DFT results

HfGeN2O (Cc), (010) surface, 6.2 Å film
functional: PBE
electron affinity χ: 3.16 eV

Al<sub>2</sub>MnCu (P4/mmm), (110)-oriented surface, 6.0 Å film
functional: PBE
WF: 4.59 eV

Ag<sub>2</sub>InGaSe<sub>4</sub> (I-4), neutral Ga vacancy defect, 32-atom cell, from the pure elements
functional: PET-OMat-S+D3(BJ) (machine-learned potential)
E<sub>form</sub>: 3.20 eV

Cr<sub>3</sub>NiSb<sub>4</sub> (P-3m1), (10-10)-oriented surface, 3.4 Å film
functional: PBEsol
net spin moment: 1.18 μB per atom

WMo<sub>2</sub> (Fmmm), (010)-oriented surface, 11.1 Å film
functional: PBEsol
D(E) averaged from about 0.2 eV below to about 0.2 eV above E<sub>F</sub>: 0.761 states/eV per atom

BaAg2SnS4 (I222), (001) surface, 8.3 Å film
functional: PBE
average nearest-neighbor distance: 2.535 angstrom
distance between the top and bottom atomic planes of the slab: 7.032 angstrom
minimum nearest-neighbour distance: 2.386 angstrom

Ni2In-type Zr<sub>2</sub>Al, neutral Al vacancy defect, 36-atom cell
functional: PBEsol
D(E) averaged from about 0.4 eV below to about 0.4 eV above E<sub>F</sub>: 1.008 states/eV per atom

Co<sub>2</sub>NiSi<sub>6</sub> (I4/mmm), (100)-oriented surface, 3.8 Å film
functional: PBE
WF: 4.77 eV

Sn<sub>2</sub>GeSeTe<sub>2</sub> (P3m1), (11-20)-oriented surface, 4.3 Å film
functional: HSE06@PBE
electron affinity χ: 3.66 eV

InGaMgO<sub>4</sub> (R3m)
functional: HSE06
calculated widest band gap in the vicinity of the Fermi level: 3.755 eV
calculated electronic gap between occupied and empty levels: 3.755 eV

AgZn<sub>2</sub> (P6<sub>3</sub>/mmc)
functional: PBEsol
remark: doubtful
D(E) averaged from about 0.4 eV below to about 0.4 eV above E<sub>F</sub>: 0.195 states/eV per atom

In<sub>2</sub>GaAlN<sub>4</sub> (P3m1), (11-20)-oriented surface, 8.4 Å film
functional: CHGNet 0.3.0 (machine-learned potential)
surface energy σ: 0.72 J m-2

WMo3 (C2/m), (100) surface, 4.4 Å film
functional: rev-vdW-DF2
WF: 4.82 eV

beta-GaSe, two-dimensional (2D) nanosheet, 3 layers
functional: LDA (VWN)
hole effective mass (harmonic mean over directions): 1.740 m₀

fluorite-type PtAl2 (Fm-3m)
functional: PW91
remark: doubtful: it includes the strain energy of another functional's geometry
ΔE<sub>f</sub>: -0.93 eV/atom
expt.: formation enthalpy = -252 kJ/mol (quoted from the de Boer and Pretorius compilations)

InGa<sub>4</sub>P<sub>4</sub>Sb (Cm)
functional: PBE
lattice parameter a: 7.028 angstrom
b-axis lattice constant: 4.058 angstrom
lattice parameter c: 16.77 angstrom